wurtzite ZnSe in P63mc; PBEsol; volume: 22 Å³ per atom [measured: volume 22.39 Å³/atom (diffraction)]